DFT results

1. Cd2PI in P3m1, trigonal: LDA cell volume per atom 29.4 Å3/atom
2. Pt3CoGeSi3 in Pm: PBE average nearest-neighbor distance at the 10-coordinate Co site 2.605 Å
3. Ga5As4Sb in Cm, monoclinic, ε_[010] = +3%, uniaxial: PET-OMat-S (machine-learned potential) cell volume per atom 25.4 Å3/atom
4. PbTiO2Se in P4mm, tetragonal: MS2 (remark: doubtful: it includes the strain energy of another functional's geometry) heat of formation -1.81 eV atom⁻¹
5. Pb2HfTiO6 in P4/mmm, tetragonal: LDA orientationally averaged effective hole mass (harmonic average) 0.412 m_e
6. NbTa2O6 in P-3m1, trigonal: PBE lattice constant a 3.627 Å, c 8.202 Å, D_calc 9.789 g/cm³, mean nearest-neighbour distance 2.101 Å, minimum distance from Ta to its nearest neighbors 2.036 Å, maximum first-shell Ta–neighbour separation r_max 2.222 Å
7. Al2AsSb in P-4m2: LDA bulk modulus B_0 64 GPa
8. GeSc2Te4, free-standing 2D crystal, uniaxial Δa/a_0 = +2.4%, with a the shortest lattice vector: WC conduction band minimum below the vacuum level 4.56 eV
9. Mn2HgTe3 in I-4m2, spins alternating (110) planes: PBE largest local spin magnetic moment μ_spin 4.024 μ_B
10. MoN in I4/mmm, tetragonal: optB88-vdW cell volume per atom 11.8 Å3/atom [experiment: MoN (P63mc): volume = 10.01 Å³/atom (diffraction)]
11. SnPb3Ge4 in Pmm2, orthorhombic: MACE-MPA-0 (machine-learned potential) Voigt–Reuss–Hill shear modulus 12.68 GPa, isotropic Young's modulus in the Voigt–Reuss–Hill (VRH) scheme 33.66 GPa
12. Bi2O2Se in I4/mmm, tetragonal, ε_[001] = -1.5%, uniaxial: PET-OMAD-S (machine-learned potential) cell volume per atom 17.9 Å3/atom [experiment: unstrained Bi2O2Se (I4/mmm): volume = 18.49 Å³/atom (diffraction)]
13. Nb2MoN3 in Immm, orthorhombic: LDA heat of formation -1.06 eV atom⁻¹
14. InAlSb2 in P3m1: PBE+D3(BJ) cell volume per atom 32.2 Å3/atom
15. spinel CuCo2S4, 10 GPa: LDA cell volume per atom 13.3 Å3/atom [experiment: CuCo2S4 (Fd-3m) at ambient pressure: volume = 15.14 Å³/atom (diffraction)]
16. alpha-GeTe, (11-20)-plane biaxial strain: -1.5%: PBE strain energy 3.235 meV/atom, half-trace of the in-plane stress tensor (compression negative) -1.247 GPa
17. Hf2SnO6 in P-3m1, trigonal: SevenNet-l3i5 (machine-learned potential) heat of formation -2.76 eV atom⁻¹
18. MoSeTe in P-6m2: vdW-DF2 heat of formation -0.29 eV atom⁻¹
19. Al3NP2 in P3m1, trigonal, in the unit cell of Ga3NP2: PET-MAD-S 1.6 (machine-learned potential) bulk modulus B_0 93 GPa
20. In2Sb2Se3Te3 in Cm, monoclinic, in the unit cell of Bi2Sb2Se3Te3: r2SCAN calculated VBM–CBM gap 0.33 eV
21. BaTe2 in I4/mcm, tetragonal, (001)-plane biaxial strain: -1%: PBEsol calculated E_g^dir 0.992 eV
22. InGaPSb in R3m, rhombohedral: PBE cell volume per atom 28.1 Å3/atom
23. half-Heusler TiNiSi: revPBE min. optical phonon freq. at Γ (imag. as negative) 290.1 cm-1
24. VGe2As, free-standing 2D crystal, in-plane ε_xx = ε_yy = -1%: r2SCAN+rVV10 average DOS within approximately ±0.2 eV of the Fermi level 0.366 states/eV per atom